Calculated properties

Crystal & Space group & Case & Functional & Remark & Volume [Å3/atom] & experiment \\
\hline
scandium thallium boride (Sc3TlB) & Pm-3m & at 6 GPa & PBEsol & - & 18.7 & Sc3TlB (Pm-3m) at ambient pressure: volume 18.47 Å³/atom (diffraction) \\
magnesium bismuth titanium oxide (MgBi2TiO6) & R-3 & +1.5% biaxial strain in the (0001) plane & SevenNet-0+D3(BJ) (machine-learned potential) & - & 12.6 & - \\
NiPd intermetallic & R-3m & - & PBEsol & - & 12.7 & - \\
WMo & P21/m & - & BLYP & - & 16.6 & - \\
barium zirconium titanium oxide (Ba3Zr2TiO9) & P4/mmm & - & rigid-ion Morse (force field) & - & 14.2 & - \\
lithium copper sulfide (LiCuS) & F-43m & at 8 GPa & PBEsol & - & 12.6 & - \\
VP2O7 & P21/c & -2.4% biaxial strain in the (001) plane & PET-OMat-S (machine-learned potential) & - & 13.0 & unstrained VP2O7 (P21): volume 12.38 Å³/atom (diffraction) \\
antiperovskite Sc3InN & Pm-3m & -0.5% biaxial strain in the (001) plane & PBEsol & - & 17.1 & unstrained Sc3InN (Pm-3m): volume 17.60 Å³/atom (diffraction) \\
NbMoS2Se2 & R3m & - & PBE+D3(BJ) & - & 18.9 & - \\
HfVNbS6 & P3m1 & - & PBE+D3(BJ) & - & 18.7 & - \\
Sn6SiO8 & P63mc & -1.6% biaxial strain in the (0001) plane & SevenNet-l3i5 (machine-learned potential) & - & 18.7 & unstrained Sn6SiO8 (P63mc): volume 18.77 Å³/atom (diffraction) \\
lanthanum platinum oxide (La2PtO4) & I4/mmm & at 2 GPa & PET-OMat-S (machine-learned potential) & - & 15.0 & - \\
ScTaO4 & Cmc21 & at 10 GPa & r²SCAN & - & 11.8 & - \\
beryllium (Be) & P6_3/mmc & - & PBEsol & - & 7.8 & volume 8.11 Å³/atom (diffraction) \\
strontium manganese zinc antimonide (SrMnZnSb2) & Pnma & - & PBE & - & 26.9 & - \\
lanthanum iron aluminum oxide (La2FeAlO6) & Fm-3m & at 6 GPa & PBE+U & doubtful & 11.3 & - \\
Os2CdZn4Ga & R-3m & - & LDA & - & 13.8 & - \\
scandium indium gallium selenide (Sc2InGaSe6) & R3 & - & PBEsol & - & 23.5 & - \\
MgS & P63mc & -1.5% biaxial strain in the (11-20) plane & PET-MAD-S 1.6+D3(BJ) (machine-learned potential) & - & 22.0 & unstrained MgS (Fm-3m): volume 17.61 Å³/atom (diffraction) \\
hafnium zirconium titanium nitride (HfZr2Ti2N5) & R-3m & -2% uniaxial strain along [0001] & PET-OMAD-S (machine-learned potential) & - & 10.6 & - \\
HgNBr & P2_1/c & at 4 GPa & PET-OMAD-S (machine-learned potential) & - & 22.9 & - \\
V2STe2 & P-6m2 & spins ferromagnetic & PBEsol & - & 21.3 & - \\
tin germanide (Sn5Ge3) & P-43m & -1.2% biaxial strain in the (001) plane & PBE & - & 31.5 & - \\
Sn2ScTaO6 & Fm-3m & - & PBEsol & - & 13.2 & - \\